[DD-r2SCANH] AgKC2N2 (R-3m): theoretical E_g (direct) = 7.381 eV
[r2SCAN] WNb11 (Immm), P = 10 GPa: DOS within ~0.4 eV of E_F = 1.218 states/eV per atom
[HSE06+D3(BJ)] Zr2Pt2Se5Te3 (P3m1), +1.2% biaxial strain in the (0001) plane: DOS within ~0.4 eV of E_F = 0.212 states/eV per atom
[PBEsol] rhombohedral perovskite NbKO3, applied [11-20]–[1-100] shear of +2.25%: theoretical bandgap energy = 2.09 eV
[r2SCAN] CaSr2BaSb2O (I4mm) (remark: doubtful): m_h* (harmonic average over directions) = 0.312 m_0
[LDA] CoRu3MoTi3 (P4mm): DOS within ~0.2 eV of E_F = 0.710 states/eV per atom, spin polarization near the Fermi level = -13.39 %, maximum site-projected spin moment = 0.626 μB
[r2SCAN] Co2RhSc3 (I4/mmm), I4/mmm atomic arrangement with 56% mixed pairs (remark: doubtful: it includes the strain energy of another functional's geometry): configurational energy (P4/mmm ordering taken as zero) = -32.73 meV/atom
[r2SCAN] Zr4FeIr3 (I4/mmm): formation energy per atom = -0.72 eV/atom
[PBEsol] Ir13Mn3 (Amm2) (remark: not the ground state): B_0 = 311 GPa
[r2SCAN] GeSc2Te4 (I-4m2) (remark: doubtful): m_h* (harmonic average over directions) = 0.422 m_0
[AM05] B2 RuAl (Pm-3m): atomic volume = 13.2 Å^3/atom; vs observed: volume = 13.39 Å³/atom (diffraction)
[r2SCAN] Al3Ni3RuTi (Amm2), uniaxially strained by +1.6% along [100]: distance from titanium to the furthest atom in its first coordination sphere = 2.982 Å, mean ε_trans = -0.403 %
[r2SCAN+D3(BJ)] OsO4 (I-42m): theoretical E_g (direct) = 3.598 eV
[optB88-vdW] CSe2 (P4_2/mnm), P = 0.5 GPa: atomic volume = 28.6 Å^3/atom
[PBEsol] Rh3Ti2 (Immm): formation energy per atom = -0.68 eV/atom
[rev-vdW-DF2] CO (F-43m): calculated density = 2.267 g/cm3, average distance from each atom to its closest neighbor = 1.882 Å, a = 4.346 Å, shortest C–X distance (X any atom) = 1.882 Å; vs observed: CO (solid): density = 1030 kg/m³, or 1.03 g/cm³ (solid cryogen)
[MS0] Ti2ZrPbO7 (P2_1/m) (remark: doubtful: it includes the strain energy of another functional's geometry): formation energy per atom = -3.01 eV/atom
[CHGNet 0.3.0+D3(BJ) (machine-learned potential)] WS2 (P-6m2): atomic volume = 18.5 Å^3/atom; vs observed: WS2 (R3m): volume = 17.74 Å³/atom (diffraction)
[PBEsol] Bi3La6PSe2 (C2/m): atomic volume = 31.0 Å^3/atom
[PBEsol] Al2Li (Fm-3m): DOS within ~0.2 eV of E_F = 0.370 states/eV per atom, mean Fermi velocity ⟨v_F⟩ = 11.00 10⁵ m/s, VRH shear modulus G = 16.47 GPa, E_Hill = 44.20 GPa, elastic constant C11 = 62.63 GPa, elastic constant C12 = 38.66 GPa
[PBEsol] PbSiGe2 (Pmm2): formation energy per atom = 0.24 eV/atom
[PBEsol] Cu2SiS3 (Imm2): atomic volume = 17.1 Å^3/atom
[vdW-DF-cx] ZnNi3Hf4 (P4/mmm): formation energy per atom = -0.37 eV/atom
[PET-OMat-S (machine-learned potential)] PdNi4Co3 (P2/m): formation energy per atom = 0.02 eV/atom